DFT results

KLaO$_4$Ti (space group P4/nmm, No. 129), (1 0 0) surface plane, 3.8 Å thick by r2SCAN+rVV10 => calculated lowest direct band-gap energy E$_{dir}$ 4.084 eV [expt.: bulk KLaO4Ti (P4/nmm): band gap = 4.09 eV (powder)]
Ge$_7$Sn (space group P3m1, No. 156), neutral Ge vacancy (V$_{Ge}$) (site 6 of 7), 32-atom simulation cell by PBEsol => average outward displacement of the defect's nearest neighbors -0.308 Å, maximum change in position of a host atom 0.572 Å
NiPtSi$_2$ (space group Pmn2$_1$, No. 31), (1 0 0) surface plane, 5.3 Å thick by r2SCAN => DOS near E$_F$ (about ±0.2 eV) 0.430 states/eV per atom
cadmium telluride, (1 1 0) surface plane, 14.0 Å thick by PBE => EA 4.14 eV [expt.: CdTe (zinc blende, F-43m): electron affinity = 4.3 eV]